Computed values

Calculations on cubic ScPb2TaO6 with DFT-PBEsol yield a V/N of 13.3 Å³/atom.
With DFT-PBE, we obtain for tetragonal Co4Hf4Si7 (I4/mmm, tetragonal) (-2% isotropic strain within the (001) plane) a V/N of 13.5 Å³/atom.
Calculations on bcc cobalt with DFT-PBE yield a V/N of 11.1 Å³/atom. In the lab, Co (Fm-3m) shows a volume of 11.13 Å³/atom (diffraction).
Calculations on monoclinic hafnium titanate (HfTiO4) (C2/m, monoclinic) (+3% isotropic strain within the (001) plane) with SevenNet-l3i5 (machine-learned potential) yield a V/N of 14.0 Å³/atom.
Calculations on trigonal ZrPCl (P3m1, trigonal) with DFT (LDA) yield a V/N of 22.0 Å³/atom.
Calculations on trigonal CdZn3S4 (P3m1, trigonal) (ε_[0001] = +0.8%, uniaxial) with DFT-PBE yield a V/N of 21.6 Å³/atom.
With DFT-r2SCAN, we obtain for trigonal SrGaAl2Si (P-3m1, trigonal) (ε_[1-100] = +2%, uniaxial) a V/N of 23.4 Å³/atom.
Calculations on CaAl2Si2-type BaCd2As2 (P-3m1, trigonal) with MACE-MPA-0 (machine-learned potential) yield a V/N of 28.3 Å³/atom.
Calculations on MgSnZnO3 (P3m1) with SevenNet-0 (machine-learned potential) yield a V/N of 15.4 Å³/atom.
With MACE-MPA-0 (machine-learned potential), we obtain for orthorhombic Fe2Pt3Ni3 (Cmmm, orthorhombic) (ε_[010] = -3%, uniaxial) a V/N of 13.1 Å³/atom.
Calculations on tetragonal Sn3GeO8 (I-42m, tetragonal) (at 10 GPa) with DFT-PBEsol yield a V/N of 10.4 Å³/atom.
With DFT-PBEsol, we obtain for SbFeSe3 (R3) (+1.6% uniaxial strain along [11-20]) a V/N of 22.2 Å³/atom.